{"compound": "hexagonal ordered Ta0.4Nb0.6N", "space_group": "P-6m2", "system": "(0001) in-plane biaxial strain of -0.8%", "method": "GGA-PBEsol", "D(E) averaged from about 0.2 eV below to about 0.2 eV above EF [states/eV per atom]": 0.076, "E_strained − E_unstrained [meV per atom]": 3.575, "mean biaxial stress (tension positive) [GPa]": -6.536}
{"compound": "SnGe7Si2", "space_group": "R3m", "system": "+2% biaxial strain in the (0001) plane", "method": "PET-MAD-S 1.6 (machine-learned potential)", "E_strained − E_unstrained [meV per atom]": 7.671, "mean biaxial stress (tension positive) [GPa]": 2.540}
{"compound": "tetragonal GaNO4", "space_group": "I-4", "method": "GGA-PBEsol", "remark": "doubtful", "directionally averaged hole effective mass (harmonic mean) [m0]": 2.829}
{"compound": "hexagonal diamond Si", "space_group": "P63/mmc", "system": "+4.5% biaxial strain in the (0001) plane, other dimensions held", "method": "DFT-LDA", "minimum optical phonon frequency ω_min at the Γ point (imaginary modes negative) [cm-1]": 99.29}
{"compound": "InGa2AlP4", "space_group": "Pm", "system": "+1% biaxial strain in the (010) plane", "method": "CHGNet 0.3.0 (machine-learned potential)", "mean atomic volume [Å³/atom]": 22}
{"compound": "rutile titanium(IV) oxide", "space_group": "P42/mnm", "method": "GGA-PBE", "Hill shear modulus [GPa]": 107.4, "Young's modulus (Voigt–Reuss–Hill average) [GPa]": 275.4, "elastic stiffness constant C11 [GPa]": 255.5, "elastic stiffness constant C12 [GPa]": 175.0, "elastic stiffness constant C13 [GPa]": 151.9, "experimental value": "shear modulus 112.04 GPa (rutile, single crystal, 298 K, Hill average from single-crystal constants, ultrasonic pulse), Young's modulus 290 GPa (rutile), C11 273 GPa (rutile, single crystal, 293 K), C12 177.96 GPa (rutile, single crystal, 298 K), C13 149 GPa (rutile, single crystal, 293 K)"}
{"compound": "monoclinic Ga6P5As", "space_group": "Cm", "method": "MACE-MPA-0 (machine-learned potential)", "minimum optical phonon frequency ω_min at the Γ point (imaginary modes negative) [cm-1]": 61.85}
{"compound": "trigonal ordered Ge0.625Si0.375", "space_group": "P3m1", "system": "uniaxial ε_[0001] = -3.6%, ε⊥ = 0", "method": "Tersoff (force field)", "remark": "without LO-TO splitting", "highest optical phonon frequency at Γ [cm-1]": 522}
{"compound": "trigonal ordered SnS1.5Se0.5", "space_group": "P3m1", "method": "PBE+D3(BJ)", "a [Å]": 3.709, "cell parameter along the c axis [Å]": 11.73, "crystal density [g/cm³]": 4.903, "mean nearest-neighbour distance [Å]": 2.612, "d_min(Se–first shell) [Å]": 2.691, "maximum first-shell Se–neighbour separation r_max [Å]": 2.691}
{"compound": "orthorhombic ZrSbS2", "space_group": "Pmm2", "method": "GGA-PBE", "D(E) averaged from about 0.2 eV below to about 0.2 eV above EF [states/eV per atom]": 0.565, "mean Fermi velocity ⟨vF⟩ [10⁵ m/s]": 3.817}
{"compound": "tetragonal ordered Sc0.5In0.5N", "space_group": "P4/mmm", "system": "-1% [001] uniaxial strain", "method": "GGA-PBE", "calculated direct gap Eg,dir [eV]": 1.121}
{"compound": "rhombohedral Li2NbTaO6", "space_group": "R3", "method": "HSE06@PBE", "calculated Eg [eV]": 6.0}
{"compound": "BaSrSb4O12", "space_group": "P2/m", "system": "-2.25% biaxial strain in the (001) plane, other dimensions held", "method": "GGA-PBE", "E_strained − E_unstrained [meV per atom]": 16.13, "mean biaxial stress (tension positive) [GPa]": -7.267}
{"compound": "HfCd2", "space_group": "P63/mmc", "system": "+1% biaxial strain in the (0001) plane", "method": "PET-MAD-S 1.6 (machine-learned potential)", "E_strained − E_unstrained [meV per atom]": 2.582, "mean biaxial stress (tension positive) [GPa]": 1.984}
{"compound": "Hf6TaNbC8", "space_group": "C2/m", "system": "-4.5% biaxial strain in the (001) plane", "method": "GGA-PBEsol", "mean atomic volume [Å³/atom]": 11}
{"compound": "2H-aluminium nitride", "system": "at 10 GPa", "method": "MACE-MPA-0+D3(BJ) (machine-learned potential)", "Hill shear modulus [GPa]": 123.3, "Young's modulus (Voigt–Reuss–Hill average) [GPa]": 314.1, "elastic stiffness constant C11 [GPa]": 410.5, "elastic stiffness constant C12 [GPa]": 166.0, "elastic stiffness constant C13 [GPa]": 140.3, "elastic stiffness constant C33 [GPa]": 372.1, "experimental value": "AlN (P63mc) at ambient pressure: shear modulus 130 GPa (polycrystal, ultrasonic), Young's modulus 350 GPa (typical value); AlN (hexagonal, P63mc) at ambient pressure: C12 140 GPa (single crystal, extracted by fitting measured SAW data, surface acoustic wave velocities), C33 395 GPa (single crystal, 298 K); AlN (wurtzite, P63mc) at ambient pressure: C11 411 GPa (single crystal, Brillouin scattering), C13 99 GPa (298 K)"}